At the HSEsol level, a (110) film of ZrPtZnIn (about 9 Å thick, with Al for the outermost In) (remark: doubtful: the gap is so narrow that the bands may be crossed or inverted) shows a calculated band gap of 0.1 eV.
According to r2SCAN, the (11-20) surface of Zr2GaN [R3m] (8.1 Å film) has a calculated band gap of 0.0 eV.
At the r2SCAN level, the (10-10) surface of MnNi5 [P-62m] (14.8 Å film) shows a calculated band gap of 0.0 eV.
At the HSE06 level, monoclinic YSc₂Te₄ (001) [C2/m] (6.4 Å thick film) shows a calculated band gap of 0.0 eV.
According to HSE06, triclinic SnHgS₂ (110) [P1̄] (9.2 Å thick film) has a calculated band gap of 0.0 eV.
At the HSE06 level, monoclinic SrY₂Ni₄Ga₂ (001) [C2/m] (7.8 Å thick film) shows a calculated band gap of 0.0 eV.
At the r²SCAN+SOC level, tetragonal Sr₃Mg₂ (110) [P4/mmm] (11.8 Å thick film) shows a calculated band gap of 0.0 eV.
According to HSE12s, monoclinic Cu₂InSe₂S (010) [Cc] (17.6 Å thick film) has a calculated band gap of 0.0 eV.
At the HSE06 level, hexagonal Y₃MnAl₃Si₂ (101̄0) [P6̄2m] (5.9 Å thick film) (remark: not the ground state) shows a calculated band gap of 0.0 eV.
According to MN15, monoclinic Mg₃SnSTe₂Se [Cm] has a calculated band gap of 2.4 eV.
At the HSEsol+SOC level, cubic ThNiPb (110) [F4̄3m] (9.3 Å thick film) shows a calculated band gap of 0.2 eV.
At the HISS+SOC level, hexagonal Sr₃NBi (112̄0) [P6₃/mmc] (7.2 Å thick film) shows a calculated band gap of 0.0 eV. As measured, bulk Sr3NBi (Pm-3m) has a band gap of 0.89 eV (powder, diffuse reflectance).
According to HSE12+SOC, orthorhombic Ba₃MgGe₂ (010) [Ibam] (7.7 Å thick film) has a calculated band gap of 0.4 eV.
According to HSE12, the (100) surface of CsNa2CuS2 [I4/mmm] (9.9 Å film) has a calculated band gap of 2.8 eV.
According to HSE06, a (110) film of Y4RuCu3 (about 7 Å thick, with Mn for the outermost Cu) has a calculated band gap of 0.0 eV.
According to HSE06, cubic Cs₂TcBr₆ (110) [Fm3̄m] (7.4 Å thick film) has a calculated band gap of 0.0 eV.
According to MS-B86bl, a film, in (001) orientation, of CoSe₂ (cobalt diselenide) (~10 Å thick, outermost Se replaced by S) has a calculated band gap of 0.0 eV.
At the HSE06 level, monoclinic ordered GeSe₀.₇₅S₀.₂₅ [Cm] shows a calculated band gap of 0.7 eV. In experiments on GeSe0.75S0.25 (alloy, Pnma), the band gap is 1.27 eV (nanostructure, diffuse reflectance).
At the LDA level, tetragonal Y₃Rh₂In (110) [P4/mmm] (7.2 Å thick film) shows a calculated band gap of 0.0 eV.
According to WC, monoclinic HgZn₂CdS₄ [Pm] has a calculated band gap of 0.9 eV.
At the HSE06 level, a film, in (100) orientation, of YNiSiN (slab thickness of about 7 Å, indexed in the ordered cell, Ni atoms nearest the surface replaced with Fe) shows a calculated band gap of 0.0 eV.
At the HSE06 level, a film, in (100) orientation, of MoIr₈ (approx. thickness: 8 Å, orientation: {110} (parent cubic basis), substitution: Pt for outermost Ir) shows a calculated band gap of 0.0 eV.
At the mTASK level, monoclinic ordered Pt₂Al₁.₅In₁.₅ [Cm] shows a calculated band gap of 0.0 eV.
According to HSE12s, a sheet of GeI2 [P-3m1] (2 layers) has a calculated band gap of 2.7 eV.